According to LDA, Mg_Sc (site 1 of 2) in YSc2InN4 in R3m (doped with 12.5% magnesium and biaxially strained by -2.4% in the (0001) plane) has a computed largest spacing between adjacent energy levels near the Fermi level of 0.590 eV and a computed energy gap between occupied and unoccupied states of 0.000 eV.
At the r2SCAN level, Sn substituting for In in Y3InN4 in I4/mmm (1 in 4) shows a computed largest spacing between adjacent energy levels near the Fermi level of 0.621 eV and a computed energy gap between occupied and unoccupied states of 0.000 eV.
Experiment gives Mg0.5Zn0.5O (alloy) a band gap of 4.5 eV (film). At the optB88-vdW+U level, Ag substituting for Mg in MgZnO2 in P-4m2 (1 in 8) shows a computed largest spacing between adjacent energy levels near the Fermi level of 1.325 eV and a computed energy gap between occupied and unoccupied states of 0.155 eV.
At the vdW-DF-C09 level, V_Ta× in Li2TaNbO6 in R3 (40-site supercell) shows a computed largest spacing between adjacent energy levels near the Fermi level of 2.112 eV and a computed energy gap between occupied and unoccupied states of 0.000 eV.
According to PBEsol, a vanadium dopant on a Mo site in Li2ZrMoO6 in R3 (1 out of 4) has a computed largest spacing between adjacent energy levels near the Fermi level of 3.027 eV and a computed energy gap between occupied and unoccupied states of 0.000 eV.
Measurements on GaS (3-layer polytype, R-3m) find a band gap of 2.55 eV (film, room-temperature photoluminescence). At the HSE03 level, gallium(II) sulfide in R-3m (at a (0001) biaxial strain of +2.4%) shows a computed largest spacing between adjacent energy levels near the Fermi level of 1.550 eV and a computed energy gap between occupied and unoccupied states of 1.550 eV.
In the lab, undoped SiC (β (cubic, diamond-type), F-43m) shows a band gap of 2.2 eV. According to PBE+D3, In_Si in 3C-silicon carbide in F-43m (1 out of 27) (remark: doubtful: the moment doesn't fit the electron count, so bands are partly filled on this k-mesh) has a computed largest spacing between adjacent energy levels near the Fermi level of 1.089 eV and a computed energy gap between occupied and unoccupied states of 0.000 eV.
At the PBE+D3(BJ) level, a neutral Te-on-Se antisite in Cd2SeTe in P-4m2 (32-atom cell) shows a computed largest spacing between adjacent energy levels near the Fermi level of 0.498 eV and a computed energy gap between occupied and unoccupied states of 0.498 eV.
At the vdW-DF-C09 level, Ta_Mo (site 3 of 3) in WMo3S4Te4 in Pm (1 out of 6) shows a computed largest spacing between adjacent energy levels near the Fermi level of 0.417 eV and a computed energy gap between occupied and unoccupied states of 0.000 eV.
According to PBEsol, Rb4HCl3 in P4/mmm has a computed largest spacing between adjacent energy levels near the Fermi level of 3.109 eV and a computed energy gap between occupied and unoccupied states of 3.109 eV.
In experiments on ZnS (P63mc), the band gap is 3.84 eV (6H). According to HSE06@PBE, 6H-zinc sulphide in P6_3mc has a computed largest spacing between adjacent energy levels near the Fermi level of 3.446 eV and a computed energy gap between occupied and unoccupied states of 3.446 eV.
At the LDA level, W2S3Se in Pmm2 shows a computed largest spacing between adjacent energy levels near the Fermi level of 0.782 eV and a computed energy gap between occupied and unoccupied states of 0.782 eV.
According to PBE0@PBE, Pb_Tl in thallium hexafluorosilicate in Fm-3m (1 out of 8) has a computed largest spacing between adjacent energy levels near the Fermi level of 4.440 eV, a computed energy gap between occupied and unoccupied states of 1.750 eV, a M_tot per cell of 1 μB and a largest local spin magnetic moment μ_spin of 0.213 μB.
At the LDA level, a neutral Se vacancy (site 7 of 7) in W4Se7Te in P3m1 (36-atom cell) shows a computed largest spacing between adjacent energy levels near the Fermi level of 0.492 eV and a computed energy gap between occupied and unoccupied states of 0.492 eV.
According to r2SCAN, GeSi5N8 in R-3m has a computed largest spacing between adjacent energy levels near the Fermi level of 2.914 eV and a computed energy gap between occupied and unoccupied states of 2.914 eV.
According to RPBE, lucabindiite (KAs4O6Cl) has a computed largest spacing between adjacent energy levels near the Fermi level of 2.924 eV and a computed energy gap between occupied and unoccupied states of 2.924 eV.
At the r2SCAN level, Hf_Sc in half-Heusler ScPtSb (1 out of 16) shows a computed largest spacing between adjacent energy levels near the Fermi level of 0.776 eV and a computed energy gap between occupied and unoccupied states of 0.000 eV.
According to WC, ScInN2 in R-3m has a computed largest spacing between adjacent energy levels near the Fermi level of 0.965 eV and a computed energy gap between occupied and unoccupied states of 0.965 eV.
At the PBEsol level, CdGeO3 in R-3c shows a computed largest spacing between adjacent energy levels near the Fermi level of 1.083 eV and a computed energy gap between occupied and unoccupied states of 1.083 eV.
As measured, Ga0.5In0.5As (alloy, F-43m) has a band gap of 0.72 eV (polycrystal, 300 K, direct, n = 5e16 to 2.5e18 cm-3, photoconductivity). At the HSE06 level, InGaAs2 in P3m1 shows a computed largest spacing between adjacent energy levels near the Fermi level of 0.562 eV and a computed energy gap between occupied and unoccupied states of 0.562 eV.
As measured, undoped LiIO3 (P63) has a band gap of 4.37 eV (room-temperature experimental gap). At the PBEsol+D3(BJ) level, Li_I× in alpha-lithium iodate (30-site supercell) shows a computed largest spacing between adjacent energy levels near the Fermi level of 2.389 eV and a computed energy gap between occupied and unoccupied states of 0.000 eV.
At the PBEsol level, H_i× in InAl2As3 in P3m1 (54-site supercell) shows a computed largest spacing between adjacent energy levels near the Fermi level of 0.859 eV and a computed energy gap between occupied and unoccupied states of 0.000 eV.
According to WC, Co_Cr in NaLiCr2F8 in Immm (1 out of 6) (remark: doubtful: the moment doesn't fit the electron count, so bands are partly filled on this k-mesh) has a computed largest spacing between adjacent energy levels near the Fermi level of 1.105 eV and a computed energy gap between occupied and unoccupied states of 0.000 eV.
As measured, MgTiO3 (R-3) has a band gap of 3.7 eV (298 K). At the TPSS level, magnesium titanate in C2/m shows a computed largest spacing between adjacent energy levels near the Fermi level of 2.949 eV and a computed energy gap between occupied and unoccupied states of 2.949 eV.